DFT results

| Formula | Symmetry | Functional | Cell volume per atom [Å^3/atom] | measured |
|---|---|---|---|---|
| InTe (indium(II) telluride) | P6_3/mmc, #194 | r²SCAN+rVV10 | 35.9 | InTe (Fm-3m): volume = 29.22 Å³/atom (diffraction) |
| BaZnF4 (barium zinc fluoride) | Cmc2_1, #36 | r²SCAN+rVV10 | 14.5 | volume = 14.87 Å³/atom (200 K, diffraction) |
| C32MgSi31V64 | P-6m2, #187 | DFT (PBEsol) | 11.0 | - |
| MnO32Sr16V7 | Pmmm, #47 | r²SCAN+U | 13.3 | - |
| AlInP2 | P-4m2, #115 | DFT (r2SCAN) | 23.0 | - |
| InPdSb | F-43m, #216 | DFT (r2SCAN) | 22.6 | - |
| CrMo7Br16Cl8 | Cm | r²SCAN+U+rVV10 | 28.3 | - |
| TiCrC2 | P63/mmc | r²SCAN+rVV10 | 9.0 | - |